Calculated properties

RaBaHf2O6 (P63/mmc) was studied in DFT-HSE06, where its calculated band-gap energy equals 4.81 eV.
Within DFT-HSE06, Na2PdO2 (Immm) is found to have a calculated band-gap energy of 3.14 eV.
Within DFT-r2SCAN, Ti3NbO8 (P2/m) is found to have a calculated band-gap energy of 0.00 eV.
As measured, CdO (rocksalt, Fm-3m) has a band gap of 0.84 eV (300 K, indirect). CdO (F-43m) was studied in DFT-HSE06, where its calculated band-gap energy equals 0.99 eV.
Within DFT-HSE06, Sr₂RhH₅ (P4/nmm, tetragonal) is found to have a calculated band-gap energy of 1.26 eV.
Within evGW0, Ca(HSO₄)₂·2H₂O (P1̄, triclinic) is found to have a calculated band-gap energy of 10.08 eV.
Within r2SCAN+rVV10, Sr(OH)₂·H₂O (Pc, monoclinic) is found to have a calculated band-gap energy of 5.36 eV.
Rb2ZnFe2S4 (P42/nnm) was studied in DFT-HSE06, where its calculated band-gap energy equals 2.52 eV.
cubic BaPuO₃ was studied in DFT-HSE06, where its calculated band-gap energy equals 3.48 eV.
Within r2SCAN+rVV10, HgTa2Se4 (Imm2) is found to have a calculated band-gap energy of 0.17 eV.
Within DFT-HSE06, MgGaSbTe (R3m) is found to have a calculated band-gap energy of 1.09 eV.
RaHfF6 (Fm-3m) was studied in PBE0, where its calculated band-gap energy equals 9.63 eV.
Rb₂K₂AuBi (P6̄m2, hexagonal) was studied in r2SCAN+rVV10, where its calculated band-gap energy equals 0.97 eV.
Within DFT-HSE06, BiGaO3 (Cm) is found to have a calculated band-gap energy of 3.17 eV.
In the lab, CdTe (F-43m) shows a band gap of 1.5 eV (bulk). sphalerite-type CdTe was studied in DFT-HSE06, where its calculated band-gap energy equals 1.57 eV.
Bi₃O₂S₃ (I4/mmm, tetragonal) was studied in DFT-HSE06, where its calculated band-gap energy equals 0.84 eV.
Within DFT-HSE06, MgPo (F4̄3m, cubic) is found to have a calculated band-gap energy of 1.88 eV.
Within DFT-HSE06, TbN (Fm3̄m, cubic) (remark: 4f levels left out) is found to have a calculated band-gap energy of 0.80 eV.
Ca₂InTaO₆ (P2₁/c, monoclinic) was studied in DFT-HSE06, where its calculated band-gap energy equals 5.66 eV.
Li₂SnF₆ (P3̄1m, trigonal) was studied in DFT-PBE, where its calculated band-gap energy equals 5.07 eV.
Within DD-r2SCANH, NaAlSiS₄ (I4̄, tetragonal) is found to have a calculated band-gap energy of 6.12 eV.
Within DFT-r2SCAN, NiRhH (P3m1) is found to have a calculated band-gap energy of 0.00 eV.
Within r2SCAN+U, BaMnO₂ (P2₁/m, monoclinic) is found to have a calculated band-gap energy of 1.40 eV.
imiterite Ag₂HgS₂ was studied in r2SCAN+D4, where its calculated band-gap energy equals 0.92 eV.
Tl₃Hf₂O₄F₃ (I4/mmm, tetragonal) was studied in DFT-HSE06, where its calculated band-gap energy equals 3.67 eV.
Within DFT-r2SCAN, SrPd₂Zn (R3̄m, rhombohedral) is found to have a calculated band-gap energy of 0.00 eV.
CuIn₂AsTe₂ (I4̄m2, tetragonal) was studied in DFT-HSE06, where its calculated band-gap energy equals 0.60 eV.
Within DFT-HSE06, LiErTe₂ (R3̄m, rhombohedral) (remark: 4f levels left out) is found to have a calculated band-gap energy of 1.54 eV.
CsCrCl₂F (P3₁21, trigonal) was studied in DFT-r2SCAN, where its calculated band-gap energy equals 0.83 eV.
When RuSi4P4 (P1) is measured, the optical gap is 1.9 eV (at an unstated temperature, by diffuse reflectance). RuSi₄P₄ (Cc, monoclinic) was studied in DFT-HSE06, where its calculated band-gap energy equals 1.92 eV.
Within DFT-HSE06, La₃HfSb₅ (P3̄1m, trigonal) is found to have a calculated band-gap energy of 0.00 eV.
Within DFT-r2SCAN, Na₂Mn(SO₄)F₂ (C2/m, monoclinic) is found to have a calculated band-gap energy of 3.81 eV.